## Li2Mg2TlGaO6 in C2
r2SCAN results
low-frequency dielectric constant: 20.3

## YSc2InN4 in Pmm2, -2% biaxial strain in the (010) plane
optPBE-vdW results
V/N: 12.5 Å^3/atom

## InMnVF6 in P312
r2SCAN results
net spin moment: 0.78 Bohr magnetons per atom

## Ba2LaNbO6 in C2/m
PBEsol results
one-third of the trace of the high-frequency dielectric tensor: 4.938
direction-averaged n(0): 2.222

## Ti5Al2 in C2/m, at 12 GPa
r2SCAN results
remark: doubtful: the average over energy may be far from the value at the Fermi level itself, and can even change the other way
mean density of states in a window of roughly ±0.2 eV centred on EF: 0.893 states/eV per atom

## Hf2S in P6_3/mmc, +1.5% biaxial strain in the (0001) plane
MS-B86bl results
V/N: 19.6 Å^3/atom

## Ti2NP in R3m
HSE06 results
formation energy from the elements: -1.51 eV/atom

## LiBTiO4 in I-4
PET-OMat-S (machine-learned potential) results
lowest zone-center optical phonon frequency (negative if imaginary): 205.9 1/cm
average lattice thermal conductivity at 300 K: 5.600 W/m·K
κL perpendicular to c at 300 K: 5.698 W/m·K
c-axis component of the lattice thermal conductivity tensor at 300 K: 5.402 W/m·K
average κL at 300 K (isotopically pure): 5.657 W/m·K

## NaBi2TaO6 in R3, -1.5% biaxial strain in the (10-10) plane
PBEsol results
V/N: 14.0 Å^3/atom

## Cu2SnGeO6 in Pmm2
rVV10 results
remark: not the ground state
mean density of states in a window of roughly ±0.2 eV centred on EF: 0.189 states/eV per atom
spin polarization around the Fermi energy: -20.26 %
largest local spin magnetic moment μ_spin: 0.597 μ_B

## BaIn2Te3Se in C2
PBEsol results
longitudinal acoustic velocity (polycrystalline average): 2.782 km/s
transverse acoustic velocity vT in polycrystalline form: 1.597 km/s
Debye temperature from elastic constants: 161.8 K

## TaCrSiC3 in P3m1
RPA@PBEsol results
remark: doubtful: it includes the strain energy of another functional's geometry
formation energy from the elements: 0.18 eV/atom

## Zr3TaSi4Te4 in I4mm
r²SCAN+rVV10 results
formation energy from the elements: -0.79 eV/atom

## ScTiIrGa in P4mm
PBEsol results
Debye temperature from elastic constants: 338.1 K

## LiCaAs in P6_3/mmc
r2SCAN results
electron band mass: 0.48 mₑ

## BiTlF6 in R-3, +2.4% biaxial strain in the (10-10) plane
PBEsol results
c-axis lattice parameter: 15.75 Å
crystal density: 5.458 g cm⁻³
mean NN distance: 2.188 Å
shortest Tl–neighbor distance in the first coordination shell: 2.177 Å
first-shell Tl bond distance (max.): 2.182 Å
strain along the (10-10) plane normal: -1.228 %

## CuAl4Si in I4_1/amd
SevenNet-0 (machine-learned potential) results
remark: without LO-TO splitting
maximum zone-center phonon frequency (no LO-TO splitting): 315 1/cm

## B5AlN4As2 in P3m1
HSE06 results
V/N: 9.1 Å^3/atom

## ScInAl2O6 in P-3m1
rMS-RPBEl results
electron band mass: 0.44 mₑ

## AuCu2Al in Pmmm
optB88-vdW results
mean density of states in a window of roughly ±0.2 eV centred on EF: 0.314 states/eV per atom
avg. Fermi velocity vF: 9.355 10⁵ m/s

## BaO2 in Pa-3
PET-MAD-S 1.6 (machine-learned potential) results
V/N: 19.1 Å^3/atom
expt.: BaO2 (I4/mmm): volume = 16.52 Å³/atom (diffraction)

## BaInO3 in Pm-3m
SOGGA results
V/N: 14.8 Å^3/atom

## 2H-ScCuO2 in P6_3/mmc, +2% uniaxial strain along [0001]
HSE06 results
calculated bandgap: 3.67 eV
expt.: unstrained ScCuO2 (phase not stated): optical gap = 3.3 eV

## NiIn4 in Pm-3m
PET-OMat-S (machine-learned potential) results
V/N: 25.2 Å^3/atom